r²SCAN+rVV10 run on 1T-hafnium disulfide (P3̄m1) finished: computed least direct gap = 2.19 eV
r²SCAN run on Zr₁₇N₁₈ (R3̄m) finished: volume = 12.2 Å³/atom
r²SCAN run on La₉B₃C₆I₅ (Pmmn) finished: energy of formation = -0.96 eV/atom
r²SCAN+rVV10 run on W₃Te₂Se₄ (C2/c) finished: volume = 22.6 Å³/atom
r²SCAN run on pyrochlore erbium stannate, neutral missing O atom (v_O) (remark: 4f moments left out) finished: change of the net moment by a vacancy = 0.00 μB
r²SCAN run on Mg₂Pd₂Ag (P4/mbm) finished: density = 7.30 g/cm³, cohesive energy = 3.36 eV/atom, states at Fermi level = 0.268 per eV per atom
LDA run on ZrRhSb (Pnma), compare: structure finished: volume in LDA = 18.26 Å³ per atom, formation energy in LDA = -0.870 eV per atom
r²SCAN+rVV10 run on Mg₂GaAlAs₂Te₂ (Pm) finished: net moment = 0.00 μB/atom
r²SCAN+U run on Ca₆VO₈ (Fm3̄m) finished: volume = 13.8 Å³/atom
r²SCAN run on ZrRuB (P6̄2m), (213̄1) surface plane finished: surface energy = 2.93 J/m2
r²SCAN+D4 run on Sc₃Bi₂I₂ (R3̄m) finished: density = 6.32 g/cm³, energy above competing phases = -1 meV/atom, states at Fermi level = 0.30 per eV per atom
GGA-PBEsol run on SOD-zinc oxide finished: energy of formation = -1.38 eV/atom; vs measured: ZnO (wurtzite, P63mc): formation enthalpy = -350 kJ/mol (300 K)
r²SCAN+rVV10 run on CaLa₂AlBr₃ (P4/mmm) finished: volume = 32.7 Å³/atom
r²SCAN+rVV10 run on Ca8Sb2Te5 (Cmcm) finished: shear modulus = 16 GPa, Young's modulus = 43 GPa
r²SCAN, against HSE06's band edges run on Hg₂CdSeS₂ (Cmc2₁), H interstitial defect (Hᵢ) finished: formation energy of interstitial H⁺ at the valence-band top = 0.14 eV
HSE run on α-gallium oxyhydroxide finished: computed least direct gap = 5.47 eV, computed band gap with spin-orbit coupling = 5.46 eV; vs measured: GaO(OH) (Pnma): band gap = 4.9 eV (nanostructure, UV-vis absorption); GaO(OH) (α, Pnma): optical gap = 5.27 eV (direct allowed transition, sol-gel dip-coated film on quartz, UV-VIS absorption)
r²SCAN run on SrAgAs (P6₃/mmc) finished: energy of formation = -0.92 eV/atom
RPBE run on ScTiP₂ (R3̄m), (101̄4) surface plane, slab: large finished: adsorption energy of H by RPBE = 0.69 eV, adsorption energy of CO by RPBE = -0.57 eV, adsorption energy of H less that of CO by RPBE = 1.26 eV
r²SCAN+rVV10 run on Yb₃SiO (Pnma), (120) surface plane finished: work function = 2.92 eV
r²SCAN run on Co5Pt4 (C2/m) finished: shear modulus = 77 GPa, Young's modulus = 207 GPa
r²SCAN+U+rVV10 run on PbCu₂O₃ (C2/m) finished: energy of formation = -0.84 eV/atom
r²SCAN run on BaAg₂SiSe₂S₂ (C2) finished: net moment = 0.00 μB/atom
r²SCAN run on GaAl3O6 (Pc) finished: energy of formation = -2.90 eV/atom
r²SCAN run on wurtz-stannite Li₂CdSnS₄, (120) surface plane finished: surface energy = 0.32 J/m2
r²SCAN run on CaCoNiSi₂ (I4̄m2), (103) surface plane finished: surface energy = 1.36 J/m2
r²SCAN run on SrLa2ZnO5 (I4/mcm) finished: density = 6.36 g/cm³, energy above competing phases = 36 meV/atom, cohesive energy = 5.86 eV/atom
r²SCAN, against HSE06's band edges run on AgAl₅S₈ (P4₃32), H interstitial defect (Hᵢ) finished: defect's donor level, below the conduction-band bottom = 1.05 eV, defect's acceptor level, above the valence-band top = 1.14 eV, defect's deepest level, from the nearer band edge = 1.05 eV, formation energy of interstitial H⁺ at the valence-band top = 0.45 eV
r²SCAN run on Fe5Pt4Au (P4/nmm) (remark: the magnetic order is undecided) finished: largest atomic moment = 3.30 μB, magnetisation = 0.00 T, size of the spin polarisation at Fermi level = 0.00 %, lead of parallel spins over the best other order = -2 meV per magnetic atom
r²SCAN run on MoRu₂ (P6₃/mmc) finished: energy of formation = 0.06 eV/atom
HSE run on Ge₉O₁₇ (P2₁) finished: computed least direct gap = 2.84 eV
r²SCAN run on Ag5PbF8 (I-4) finished: computed band gap = 0.00 eV
HSE run on CsLa₁₂Zn₆Ge₅AsO₁₃ (Pm) finished: computed band gap = 0.44 eV